Calculated properties

vanadium platinum telluride VPtTe4 (P2/m), +1% biaxial strain in the (001) plane by DFT-LDA -> magnetic moment 0.26 Bohr magnetons per atom
1T-HfS2 (P-3m1) by PET-MAD-S 1.6+D3(BJ) (machine-learned potential) -> bulk elastic modulus 37 GPa [experiment: bulk modulus = 31.9 GPa]
beryllium zinc oxide Be5ZnO6 (Cm) by HSE06@PBE -> computed min. direct gap 6.000 eV
Ga2S2Te (I41md), +3.6% biaxial strain in the (001) plane, other dimensions held by DFT-LDA (remark: doubtful) -> harmonic average of the effective mass of holes over crystal directions 1.824 mₑ
TlIn2P3 (P3m1), +4.5% uniaxial strain along [1-100], other dimensions held by GGA-PBEsol -> average nearest-neighbor distance 2.580 Å, shortest center-to-vertex distance in the P coordination polyhedron 2.564 Å, distance from P to its farthest first-shell neighbor 2.642 Å
PbZn5STe5 (P3m1) by HSEsol -> computed min. direct gap 1.230 eV
WCo2Al intermetallic (Fm-3m), spins ferromagnetic by GGA-PBEsol -> lattice parameter a 5.826 Å, ρ_calc 11.04 g/cc, average nearest-neighbor distance 2.523 Å
zinc tin oxide ZnSn2O3, 2D sheet by DFT-LDA -> E_vac − E_CBM 2.84 eV
corundum-type Ga2O3 by DFT-LDA -> conduction-band effective mass 0.23 mₑ [experiment: Ga2O3 (alpha (corundum, rhombohedral), R-3c): electron mass = 0.316 m_e (film, along c, infrared ellipsometry)]
Sn4GeSi7 (Cm), +2% uniaxial strain along [010] by GFN1-xTB (tight binding) -> atomic volume 25.2 Å3/atom
TaNbFe4Ga2 intermetallic (R-3m) by MACE-MPA-0 (machine-learned potential) -> bulk elastic modulus 218 GPa
scandium gallium aluminum nitride ScGaAl6N8 (Pm) by PET-OMAD-S (machine-learned potential) -> atomic volume 11.0 Å3/atom
hexagonal CdS, -1.6% uniaxial strain along [11-20] by GGA-PBEsol -> atomic volume 24.7 Å3/atom [experiment: unstrained CdS (P63mc): volume = 25.12 Å³/atom (diffraction)]
yttrium tantalum oxide YTaO4 (I41md) by SevenNet-0 (machine-learned potential) -> atomic volume 13.6 Å3/atom [experiment: YTaO4 (P2/c): volume = 12.22 Å³/atom (diffraction)]
NbW2Mo intermetallic (Pm) by PET-MAD-S 1.6 (machine-learned potential) -> atomic volume 16.4 Å3/atom
rhombohedral LaAlO3 (R-3c) by MACE-MPA-0 (machine-learned potential) (remark: without LO-TO splitting) -> top zone-centre optical mode 716 cm-1
indium gallium arsenide In5GaAs6 (Cm), +3% shear strain between [001] and [010] by GGA-PBEsol -> strain energy 2.203 meV per atom, σ_shear 0.873 GPa
Ni2In-type Rb2S (P63/mmc) by SevenNet-l3i5+D3(BJ) (machine-learned potential) -> energy relative to the Fm-3m phase 52.30 meV per atom
MgZnAsCl, 2D sheet by HSE -> computed bandgap 1.52 eV
WReTe4 (P21/m), at 6 GPa by vdW-DF-cx -> atomic volume 23.1 Å3/atom
strontium hafnium zirconium oxide Sr2HfZrO6 (I4/m), -3% biaxial strain in the (110) plane by GGA-PBE -> computed bandgap 3.97 eV
Ba2BiNbO6 (P4/mmm), at 12 GPa by PW91 -> atomic volume 15.0 Å3/atom
β-NiMn by GGA-PBE -> ρ_calc 7.589 g/cc, average nearest-neighbor distance 2.528 Å, lattice parameter a 2.919 Å, average Mn-site bond length (8 nearest neighbors) 2.528 Å [experiment: a = 2.97 Å (β, cubic, powder, precipitate isolated from aged Fe-Ni-Mn martensite, X-ray diffraction)]
TaNbMo2P4 (Pmm2) by MACE-MPA-0 (machine-learned potential) (remark: without LO-TO splitting) -> top zone-centre optical mode 281 cm-1